Simulation summary

With r2SCAN+U, we obtain for TlFeCr2O8 (space group C2/m) a Tl 6s PDOS per atom integrated over occupied states of 1.9, an occupied Tl 6s band center relative to the valence band maximum of -1.70 eV, a Tl 6p PDOS per atom integrated over occupied states of 0.4, an occupied Tl 6p band center relative to the valence band maximum of -2.74 eV, a Fe 3d PDOS per atom integrated over occupied states of 5.6 and an occupied Fe 3d band center relative to the valence band maximum of -5.61 eV.
Calculations on Y4MgRu2Cu (space group R-3m) with DFT (r2SCAN) (remark: metallic, and in good metals electrons carry most of the heat) yield a B/G of 2.84, a P-wave velocity V_P of 4.48 km s⁻¹, a transverse sound velocity of 2.19 km s⁻¹, a mean sound speed of 2.46 km s⁻¹, a θ_D of 265 K and a κ_L,min of 0.64 W/(m K).
With DFT (r2SCAN), we obtain for MgInCrS4 (space group Imma) a Néel temperature of 60 K, a magnetic transition temperature (MFA) of 110 K, a paramagnetic Curie–Weiss temperature of 44 K, an energy width of the spin-wave spectrum of 37 meV, a maximum magnon propagation speed of 4.6 km s⁻¹ and a slowest spin-wave velocity v_sw of 2.7 km s⁻¹.
Calculations on ScFe2Ga (space group Pmma) with DFT (r2SCAN) yield an abs. cross section per particle volume (small sphere in water, 400–700 nm) of 16 μm²/μm³ and an abs. cross section per particle volume (small sphere in water, 700–1350 nm) of 5.1 μm²/μm³.
With DFT (r2SCAN), we obtain for Pd2Pt6Al (space group P4_2/mnm) a partial DOS of Pd 4d states at E_F per eV and Pd atom of 1.00, a partial DOS of Pt 5d states at E_F per eV and Pt atom of 1.01 and a partial DOS of Al 3p states at E_F per eV and Al atom of 0.14.
As measured, Mn4(C2O4)(PO4)2·2H2O (P21/c) has a volume of 11.57 Å³/atom (296 K, diffraction). With r2SCAN+U+rVV10, we obtain for Mn4(C2O4)(PO4)2·2H2O (space group P2_1/c) a V/N of 11.4 Å^3/atom.
Calculations on CeMoO4Br (space group Pc) with r2SCAN+U yield a C44 of 55.0 GPa, a C55 of 26.0 GPa, a C66 of 17.6 GPa, a C15 of 0.1 GPa, a C25 of -0.4 GPa and a C35 of 0.0 GPa.
Calculations on KC4O2F2 (space group P2/c) with r2SCAN shifted to the HSE06 gap yield a n(0) of 1.60, an electronic contribution to the dielectric constant of 2.57, a 589 nm refractive index of 1.63, a birefringence Δn at long wavelengths of 0.144, a Δn at 589 nm of 0.165 and an Abbe's number of 30.
With DFT (r2SCAN), we obtain for Mn13Fe2 (space group P-1) a mean Bader charge on manganese atoms of 0.04 e and a mean Bader charge on iron atoms of -0.27 e.
With r2SCAN+rVV10, we obtain for BaPdH2Cl8 (space group P-1) an unsigned quadrupole coupling constant (QCC) of H of 0.119 MHz and a highest zero-field quadrupole resonance frequency of the H nuclei of 0.090 MHz.
Calculations on Sr3SF3 (space group R-3) with DFT (r2SCAN) yield a mean Bader charge on strontium atoms of 1.55 e, a mean Bader charge on sulfur atoms of -1.53 e and a mean Bader charge on fluorine atoms of -0.89 e.
With DFT (r2SCAN), we obtain for Na3GaRh2O6 (space group C2/m) a DOS effective mass m_d* of the conduction band of 3.8 mₑ, a N_c at 300 K of 1.8e+20 cm⁻³, a ΔE to next CB of 0.38 eV, a hole effective mass m_h* of 6.2 mₑ, a hole density-of-states effective mass of 17 mₑ and an effective density of states for holes at T = 300 K of 1.7e+21 cm⁻³.
With DFT (r2SCAN), we obtain for LuFe4Al8 (space group I4/mmm) a net spin moment of 0.52 Bohr magnetons per atom.
With r2SCAN+rVV10, we obtain for AgScSnTe3 (space group Cmcm) a formation energy from the elements of -0.64 eV/atom.
Calculations on Ru2MnGe (space group P4/mmm) with DFT (r2SCAN) yield an electric field gradient (EFG) V_zz at ruthenium nuclei of 2.42 ×10²¹ V/m², a (V_xx − V_yy)/V_zz at the Ru site of 0.43, an unsigned quadrupole coupling constant (QCC) of Ru of 26.9 MHz, a highest zero-field quadrupole resonance frequency of the Ru nuclei of 7.81 MHz, an electric field gradient (EFG) V_zz at manganese nuclei of -2.65 ×10²¹ V/m² and a (V_xx − V_yy)/V_zz at the Mn site of 0.00.
Calculations on Zr6AgAs2 (space group P-62m) with DFT (r2SCAN) yield a color coordinate L* of 79, a colour parameter a* of -1, a yellowness (b*) of 6 and a chroma in the CIE L*a*b* colour space of 6.